Crystal; Symmetry; System; experiment; Functional; Average volume per atom [Å³ per atom]
ScInNb2O8; P2; superlattice period 1 + 1; -; DFT (PBEsol); 11.8
TiAl2; Cmmm; -; volume = 16.09 Å³/atom (diffraction); DFT (PBEsol); 15.6
AgInSeS; R3m; superlattice period 1 + 1; -; PET-OMat-S (machine-learned potential); 21.7
MgAuB4; P6/mmm; superlattice period 1 + 1; -; PET-OMat-S (machine-learned potential); 10.0
HfRh2AsP; P3m1; superlattice period 1 + 1; -; DFT (r2SCAN); 16.3
ZnCdAs4; F222; 1 + 1 superlattice; -; DFT (r2SCAN); 23.3
Ti2Pd2SiGe; Pmn2_1; -; -; DFT (r2SCAN); 15.1
CoNi3Se4; P-43m; -; -; rVV10; 19.1
Ta2Pd; I4/mcm; -; -; DFT-LDA; 16.6
HfTiV4Mo2N4; Pmn21; 2 + 2 superlattice; -; DFT (r2SCAN); 11.6
A15 Mo3Ga; Pm-3n; -; volume = 15.05 Å³/atom (45 K, diffraction); hybrid DFT (HSE06); 14.9
LiCu3; I4/mmm; -; -; r2SCAN+SOC; 11.6
TiCoB3; Cmcm; -; -; DFT (r2SCAN); 8.2
Zr4Ta2BiSb; P4/mmm; superlattice period 2 + 2; -; OFR2; 21.1
ordered Hf0.5Ti0.5Ir; Pmma; superlattice period 4 + 4; -; SevenNet-l3i5 (machine-learned potential); 16.5
Mn2CoRhZn4; P4/mmm; 1 + 1 superlattice; -; DFT (PBEsol); 12.8
YLuTa2N4; P-3m1; superlattice period 1 + 1; -; MACE-MPA-0 (machine-learned potential); 11.7
CdZn5Se3S3; R3; superlattice period 2 + 2; -; DFT (PBEsol); 21.6
nickel germanide (NiGe); P6/mmm; -; NiGe (Pnma): volume = 13.40 Å³/atom (diffraction); DFT (PBEsol); 13.8
MgZnC; F-43m; superlattice period 1 + 1; -; SevenNet-l3i5 (machine-learned potential); 12.1
MnCoN2; P-4m2; 2 + 2 superlattice; -; DFT (r2SCAN); 9.4
Zr8NiPtGa2; P422; -; -; SevenNet-l3i5 (machine-learned potential); 20.3
iron dinitride (FeN2); Pnnm; -; -; DFT (r2SCAN); 7.5
HfGe; Pnma; -; -; DFT (PBEsol); 17.8